Simulation summary

Calculations on LuBr3 (R-3) with DD-r2SCANH with spin-orbit coupling yield a DD-r2SCANH minimum direct gap minus fundamental gap of 0.40 eV.

With PBE0, we obtain for monoclinic strontium aluminate a total magnetic moment per atom of 0.00 Bohr magnetons per atom.

With r2SCAN, we obtain for orthorhombic HfLu2CaO6 (Pmn2_1) (NM calculation) a mass density of 9.37 g/cm3 and an E_coh per atom of 7.02 eV per atom.

Calculations on orthorhombic gold monochloride (AuCl) (Cmme) with HSE06 yield a theoretical band gap E_g of 2.72 eV.

With r2SCAN+rVV10, we obtain for trigonal V2Te2I (P3m1) a volume per atom of 27.7 Å³ per atom.

With PET-OMATPES, in a cluster expansion on structures that the potential relaxed and DFT didn't, we obtain for orthorhombic CrMg3N4 (Pmn2_1) (pair: Cr Mg) (remark: or higher) an order–disorder T_c (MLIP cluster expansion) of 4000 K and a temperature at which the structure becomes fully disordered in a cluster expansion trained on machine-learning potential energies of 4000 K.

Calculations on hexagonal PdUAs (P6_3/mmc) with r2SCAN (remark: the magnetic order is undecided) yield a net magnetization of 0.55 T, an absolute spin polarisation at the Fermi level of 95 % and an E(lowest non-FM order) − E(FM) of 0.1 meV per magnetic atom.

Calculations on hexagonal VZrF6 (P6_3/mmc) with r2SCAN+U yield a formation energy from the elements of -3.61 eV per atom.

With r2SCAN, we obtain for cubic double perovskite strontium aluminum tantalate a total magnetic moment per atom of 0.00 Bohr magnetons per atom.

Calculations on orthorhombic GaNiV2 (Ama2) with r2SCAN yield a mass density of 7.48 g/cm3, an E_coh per atom of 4.42 eV per atom and a total DOS at the Fermi energy of 0.68 per eV per atom.

With r2SCAN+rVV10, we obtain for KPtAs (P213) a total magnetic moment per atom of 0.00 Bohr magnetons per atom.

With r2SCAN+U, we obtain for monoclinic Cr2RbO4 (P2_1/m) a formation energy from the elements of -2.18 eV per atom.

Experimentally, YOF (R-3m) has a volume of 13.10 Å³/atom (diffraction). Calculations on rhombohedral yttrium oxyfluoride (R-3m) with r2SCANh yield a volume per atom of 13.0 Å³ per atom.

Calculations on AlP3O9 (R-3) with r2SCAN yield a high-frequency dielectric constant ε_∞ (r2SCAN) of 1.99.

Calculations on trigonal manganese hexacyanoosmate(II) (Mn2Os(CN)6) (P-31m) with r2SCAN yield a formation energy from the elements of -0.04 eV per atom.

With r2SCAN+rVV10, we obtain for hexagonal strontium hydroxyfluoride (Sr(OH)F) (P6_3mc) a formation energy from the elements of -2.80 eV per atom.

Experiment gives Hf3N4 (I-43d) a volume of 10.75 Å³/atom (diffraction). With PBE, we obtain for Hf3N4 (R-3) a volume per atom of 17.8 Å³ per atom.

With r2SCAN, we obtain for tetragonal WTaB2O8 (I-4m2) a theoretical band gap E_g of 1.27 eV.

With r2SCAN, we obtain for orthorhombic palladium tetrafluoride (PdF4) (Fdd2) an incompressibility of 40 GPa.

In experiments on MnFe2O4 (Fd-3m), the saturation magnetisation is 0.515 T (298 K). In experiments on MnFe2O4 (spinel, Fd-3m), the ordered moment is 4.6 μB (powder, for Mn, 4.2 K, mean over tetrahedral A site, about 81% Mn, rest Fe, neutron diffraction). Calculations on MnFe2O4 (Ima2) with r2SCAN+U yield a maximum on-site magnetic moment of 4.12 μ_B, a net magnetization of 0.00 T and an E(lowest non-FM order) − E(FM) of -234.8 meV per magnetic atom.

With r2SCAN, we obtain for Ag4IrO4 (I4/m) a volume per atom of 13.7 Å³ per atom.

Calculations on tetragonal Ti3K2F10 (I4/mmm) with r2SCAN+U yield a volume per atom of 13.4 Å³ per atom.

With r2SCAN, we obtain for tetragonal CoNiKS2 (I-4m2) (remark: the magnetic order is undecided) a total magnetic moment per atom of 0.00 Bohr magnetons per atom.

Calculations on trigonal Si2O3Br2 (P321) with HSE06 yield a theoretical minimum vertical gap between the valence and conduction bands of 6.23 eV.

With r2SCAN+U, we obtain for monoclinic VFe3O6 (C2/m) a volume per atom of 10.9 Å³ per atom.

Calculations on Na2CuF4 (I4/mmm) with r2SCAN yield a maximum on-site magnetic moment of 0.66 μ_B, a net magnetization of 0.00 T, an absolute spin polarisation at the Fermi level of 0.0 % and an E(lowest non-FM order) − E(FM) of -43 meV per magnetic atom.

With PBE, we obtain for monoclinic rhenium pentoxide (Re2O5) (C2/c) a formation energy from the elements of -1.51 eV per atom.

With r2SCAN+U, we obtain for orthorhombic FeGe2AsO8 (Immm) a maximum on-site magnetic moment of 3.98 μ_B, a net magnetization of 0.00 T and an E(lowest non-FM order) − E(FM) of -24 meV per magnetic atom.

Experiment gives MnO2 (phase not stated) a Curie-Weiss temperature of -480 K. With r2SCAN+U fit to orders, we obtain for tetragonal manganese dioxide (MnO2) (I4/m) (transition: Néel) a Néel temperature in the mean-field approximation from a fit to the energies of magnetic configurations of 158 K, a Weiss temperature θ from a fit to spin-configuration energies of -12 K, a magnon bandwidth from energy mapping of 34 meV and a spin-wave speed c from a spin model fitted to the energies of magnetic orderings of 5.2 km/s.

With r2SCAN+U, we obtain for tetragonal Mn2NaF6 (P4_2nm) a volume per atom of 12.9 Å³ per atom.

Experimentally, Ba2GeS4 (Pnma) has a density of 4.15 g/cm³ (orthorhombic). Calculations on orthorhombic Ba2GeS4 (Pnma) with r2SCANh yield a theoretical minimum vertical gap between the valence and conduction bands of 3.43 eV, a mass density of 4.10 g/cm3 and an energy relative to competing phases of 18 meV/atom.

Calculations on cubic BiPd2Gd (Fm-3m) with PBE yield a mass density of 11.29 g/cm3, an energy relative to competing phases of 79 meV/atom, an E_coh per atom of 4.13 eV per atom and a total DOS at the Fermi energy of 0.35 per eV per atom.